LiFeO2 (I41/amd): theory against experiment

Lattice constant c. Calculations give 8.122 Å with GGA-PBEsol. Experiment gives 8.759 Å (tetragonal α-LiFeO2 structure), 8.742 Å (tetragonal) and 8.749 Å (X-ray powder diffraction).

Lattice constant a. Calculations give 3.99 Å with GGA-PBEsol. In the lab it is 4.057 Å (LiFeO2 type) and 4.047 Å (powder, 295 K, time-of-flight neutron diffraction).